Calculated properties

vdW-DF2 predicts that trigonal Al$_5$GaN$_5$Sb in P3m1, no. 156 (+2.25% biaxial strain parallel to (0001)) has a density of electronic states g(E) within roughly 0.4 eV on either side of the Fermi level of 0.098 states/eV per atom.
HSE06 predicts that AlGeTaO6 in P42nm has a calculated electronic band gap of 3.71 eV.
PBEsol gives cubic YbNaCs$_2$Cl$_6$ in Fm-3m, no. 225 (+1.2% biaxial strain parallel to (001)) a V/N of 30.1 Å^3/atom.
PBEsol+SOC predicts that tetragonal Ce$_2$O$_2$Te in I4/mmm, no. 139 has a magnetic moment per atom of 0.38 μ_B/atom.
PBEsol gives tetragonal In$_2$Ru in I4/mcm, no. 140 (in the RuSn$_2$ lattice) a bulk elastic modulus of 56 GPa.
PBEsol predicts that orthorhombic IrNb in Pnma, no. 62 has a V/N of 15.8 Å^3/atom. When IrNb (P4/mmm) is measured, the volume is 15.65 Å³/atom (diffraction).
r2SCAN+D3(BJ) predicts that monoclinic BiGaS in C2/m, no. 12 (biaxially strained by +1% in the (100) plane, cell otherwise fixed) has an energy difference ΔE with respect to the unstrained lattice of 0.942 meV per atom and a ⟨σ$_∥$⟩ (tension positive) of 0.664 GPa.
r²SCAN predicts that tetragonal Ga$_2$CuV in P4/mmm, no. 123 has a bulk elastic modulus of 150 GPa.
rMGGAC predicts that 4H-SiC in P6$_3$mc, no. 186 (shear strain of +2.4% between the [1-100] and [0001] directions) has a hole effective mass (harmonic mean over directions) of 0.642 m_e. In experiments on unstrained SiC (4H, P63mc), the hole mass is 1 m_e (density-of-states).
r²SCAN predicts that orthorhombic AuKSe in Cmcm, no. 63 has a calculated lowest direct band-gap energy E$_{dir}$ of 2.473 eV.
MACE-MPA-0+D3(BJ) (machine-learned potential) predicts that monoclinic C$_{22}$H$_{14}$N$_2$ in P2$_1$/c, no. 14 (pressure: 1 GPa) has a V/N of 9.0 Å^3/atom. When C22H14N2 (P21/c) at ambient pressure is measured, the volume is 9.59 Å³/atom (293 K, diffraction).
r2SCAN+rVV10 predicts that rhombohedral Sn$_2$MoS$_3$Se$_3$ in R3, no. 146 has a V/N of 23.7 Å^3/atom.
r2SCAN+rVV10 predicts that tetragonal Ru$_5$WSi$_4$ in P4/mmm, no. 123 (remark: doubtful) has a density of electronic states g(E) within roughly 0.2 eV on either side of the Fermi level of 0.219 states/eV per atom.
LDA predicts that Ne in Im-3m (+2% biaxial strain in the (001) plane) has a V/N of 14.0 Å^3/atom.
r2SCAN+rVV10 predicts that rhombohedral SnInAu in R3m, no. 160 (remark: doubtful) has a mean magnitude of the group velocity on the Fermi surface of 10.94 10⁵ m/s.
RPA@r2SCAN gives NaAlSnPbO6 in R3 a ΔE$_f$ of -1.98 eV atom⁻¹.